Computed values

Rb3RhClF5 (Cm) by r²SCAN+SOC => theoretical lowest direct band-gap energy E$_{dir}$ 2.411 eV
Sc$_6$PtSe$_2$ (P-62m), in the Sc$_6$PtTe$_2$ lattice by SCAN+rVV10 => average DOS within approximately ±0.2 eV of the Fermi level 1.196 states/eV per atom
Sr$_2$LiAl$_7$ (P-4m2) by GGA-PBEsol => density 2.808 g/cm3, mean NN distance 2.788 Å, unit cell dimension a 4.382 Å, c lattice constant 11.43 Å, average Li-site bond length (4 nearest neighbors) 2.670 Å
V$_2$SnO$_6$ (P-31m), AFM, alternating (11-20) planes by LAK => magnetic moment per atom 0.00 μB per atom
Mo$_2$WVSe$_5$Te$_3$ (Pm), pressure: 3 GPa by r²SCAN+D3(BJ) => volume per atom 21.0 Å3/atom
Zr$_2$PdNi$_3$In$_2$ (P-4m2) by r²SCAN => enthalpy of formation -0.50 eV/atom
C$_7$H$_5$N$_3$O$_6$ (P-1) by HSE06+D3 => theoretical lowest direct band-gap energy E$_{dir}$ 4.050 eV
BeHg$_4$Te$_5$ (I-4), (001)-plane biaxial strain: +2.4% by HSE => theoretical band gap 0.48 eV
UCu$_2$P$_2$ (P-3m1) by AM05 => magnetic moment per atom 0.40 μB per atom
HfCrNi$_6$ (Pmm2), in the TaCrNi$_6$ lattice by HSE => magnetic moment per atom 0.14 μB per atom
Hf$_2$MoCd (P4/mmm) by GGA-PBEsol => average DOS within approximately ±0.2 eV of the Fermi level 0.740 states/eV per atom, average Fermi velocity 3.848 10⁵ m/s, Hill shear modulus 51.05 GPa, polycrystalline Young's modulus (Hill) 135.1 GPa, C11 218.4 GPa, C12 105.0 GPa
Ta3TiMn8W4 (Pm-3m) by GGA-PBEsol => volume per atom 13.3 Å3/atom
CoPtBr6 (C2/m), spins alternating (010) planes by TASK => magnetic moment per atom 0.00 μB per atom
Ga$_5$AlN$_3$As$_3$ (P3m1), (0001)-plane biaxial strain: -2.4% by r²SCAN => theoretical band gap 0.00 eV
MgCl$_2$ (Fm-3m) by GAM => volume per atom 21.9 Å3/atom; vs experiment: MgCl2 (P-3m1): volume = 22.68 Å³/atom (diffraction)
Ca$_4$TaNbO$_9$ (P3c1) by TPSS (remark: doubtful: it includes the strain energy of another functional's geometry) => enthalpy of formation -3.06 eV/atom
Ca3CoC4 (C2/m) by LDA => enthalpy of formation -0.10 eV/atom
bcc Nb by GGA-PBEsol => volume per atom 17.5 Å3/atom; vs experiment: volume = 18.07 Å³/atom (diffraction)
Mo$_3$PtS$_7$Te (Pm), ε_[100] = +2.4%, uniaxial by r²SCAN+D3(BJ) => total energy per atom referenced to zero strain 5.164 meV/atom, uniaxial stress σ (positive in tension) 3.509 GPa
Co$_2$Al$_2$Cu$_3$ (I4mm) by HSE => magnetic moment per atom 0.40 μB per atom
C$_{12}$H$_{12}$N$_2$Te$_2$ (P-1), uniaxial ε_[001] = +2.4%, ε$_⊥$ = 0 by LDA => theoretical band gap 1.21 eV
BaZrN2 (P4/nmm), +3% uniaxial strain along [001], other dimensions held by GGA-PBEsol => hole effective mass (harmonic mean over directions) 0.470 m_0, total energy per atom referenced to zero strain 5.974 meV/atom, uniaxial stress σ (positive in tension) 3.621 GPa
Ge$_2$STe$_3$ (P-3m1), in the Hf$_2$STe$_3$ lattice by r²SCAN+rVV10 => average DOS within approximately ±0.4 eV of the Fermi level 0.483 states/eV per atom
Pb$_2$HgSnS$_4$ (R-3m) by SCAN => hole effective mass (harmonic mean over directions) 0.480 m_0